## BaHfSe3 in No. 2
PBEsol results
theoretical lowest direct bandgap: 0.158 eV

## Mg3Zn3S5Se in No. 156
PBEsol results
elastic modulus C13: 41.98 GPa
elastic modulus C33: 111.1 GPa
elastic modulus C44: 18.03 GPa
Voigt-Reuss-Hill Poisson ratio ν_VRH: 0.342
v_L (polycrystal): 5.365 km/s
polycrystalline transverse sound velocity: 2.630 km/s

## GaAlAsSb in No. 25, (001) in-plane biaxial strain of -0.8%
r²SCAN results
cell volume per atom: 25.7 Å³/atom

## tetradymite (Bi2Te2S)
rVV10 results
cell volume per atom: 32.8 Å³/atom
experimental value: volume 32.29 Å³/atom (diffraction)

## Rb3K2AgO2Te in P-4m2
HSE06 results
cell volume per atom: 33.0 Å³/atom

## Ga2AlBSb4 in No. 156
HSE06 results
wavenumber of the lowest-lying optical phonon at the Brillouin zone centre (negative if imaginary): 40.33 cm-1

## Mn2Fe4Al3In3 in No. 139
PBEsol+DMFT results
largest screened d-shell local moment in the paramagnetic phase: 3.059 μB
largest instantaneous d-shell magnetic moment: 3.313 μB

## La2CCl2 in P-3m1, on the lattice of Gd2CCl2
LDA results
remark: doubtful: the gap is so narrow that the bands may be crossed or inverted
theoretical lowest direct bandgap: 0.140 eV

## Cd5S3Te2 in No. 119
PET-OMAD-S+D3(BJ) (machine-learned potential) results
elastic modulus C44: 20.27 GPa
Voigt-Reuss-Hill Poisson ratio ν_VRH: 0.382
v_L (polycrystal): 3.668 km/s
polycrystalline transverse sound velocity: 1.604 km/s
Debye temperature from elastic constants: 179.0 K

## Li2BaSbP in No. 107
MS-PBEl results
cell volume per atom: 23.8 Å³/atom

## MgSe (magnesium selenide) in No. 136
r²SCAN results
length of lattice vector a: 7.165 Å
c-axis lattice parameter: 4.271 Å
density: 3.129 g/cm^3
mean NN distance: 2.555 Å
experimental value: MgSe (rock salt, Fm-3m): density 4.21 g/cm³

## wurtzite zinc(II) selenide in No. 186
PBEsol+D3 results
cell volume per atom: 22.3 Å³/atom
experimental value: volume 22.39 Å³/atom (diffraction)

## MgSiF6 (magnesium fluorosilicate) in No. 148
PBEsol results
remark: doubtful
hole effective mass m_h* harmonically averaged over directions: 5.796 m₀

## RbK3Na4S4 in No. 107, +1.8% [100]/[001] shear strain
PBEsol results
static dielectric constant ε_0: 9.1

## Sr2PtZn in No. 160
HSEsol results
remark: without LO-TO splitting
maximum zone-center phonon frequency (no LO-TO splitting): 192 cm-1

## MgZnGe2O6 in R3
rigid-ion Morse (force field) results
Debye temperature from elastic constants: 621.4 K

## TiVMoCu in No. 216
HSE06 results
theoretical E_g: 0.00 eV

## Au4Cu in No. 139
PBEsol results
remark: without LO-TO splitting
maximum zone-center phonon frequency (no LO-TO splitting): 201 cm-1

## RbKBaSrCl6 in No. 146
r²SCAN results
formation energy: -2.59 eV/atom

## YAlCl6 in No. 5
rVV10 results
remark: doubtful
hole effective mass m_h* harmonically averaged over directions: 1.592 m₀

## ScZr2N3 in No. 164
PBEsol results
formation energy: -2.01 eV/atom

## D022 NbPd3
PET-MAD-S 1.6 (machine-learned potential) results
cell volume per atom: 15.3 Å³/atom
experimental value: volume 15.01 Å³/atom (diffraction)

## Ca2ZnO3 in No. 9
LMBJ results
electron effective mass m*: 0.55 m₀

## V4AgAlC2 in No. 187
HSE06 results
remark: doubtful: it includes the strain energy of another functional's geometry
formation energy: -0.47 eV/atom

## α-cadmium sulphate, external pressure of 8 GPa
r²SCAN results
theoretical E_g: 4.41 eV

## Ti2Nb2Ru in No. 139
PBEsol results
elastic modulus C33: 265.5 GPa
elastic modulus C44: 56.08 GPa
Voigt-Reuss-Hill Poisson ratio ν_VRH: 0.347
v_L (polycrystal): 5.701 km/s
polycrystalline transverse sound velocity: 2.762 km/s
Debye temperature from elastic constants: 368.2 K

## Si2Ge3C in No. 44, (001) in-plane biaxial strain of +1%
r²SCAN results
length of lattice vector a: 3.718 Å
lattice parameter b: 11.23 Å
c-axis lattice parameter: 5.203 Å
density: 4.374 g/cm^3
mean NN distance: 2.149 Å
minimum first-shell coordination distance d_min of Ge: 2.006 Å

## LaGa6Al in No. 123
BEEF-vdW results
remark: doubtful
DOS near E_F (about ±0.2 eV): 0.406 states/eV per atom

## Ta3Cr in No. 123
LDA results
DOS near E_F (about ±0.2 eV): 1.174 states/eV per atom
mean Fermi speed: 4.617 10⁵ m/s

## AgCuHgGeSe4 in No. 82, (100) in-plane biaxial strain of +1%
r²SCAN results
c-axis lattice parameter: 11.45 Å
density: 6.322 g/cm^3
mean NN distance: 2.472 Å
minimum first-shell coordination distance d_min of Ag: 2.630 Å
longest Ag–neighbour distance in the first coordination sphere: 2.634 Å
relative change in the (100) interplanar spacing: -1.362 %

## CaAg5 in No. 216
PBEsol+D3(BJ) results
remark: doubtful: it includes the strain energy of another functional's geometry
formation energy: -0.11 eV/atom

## Mg3CdO4 in No. 65
DD-r2SCANH results
theoretical lowest direct bandgap: 5.503 eV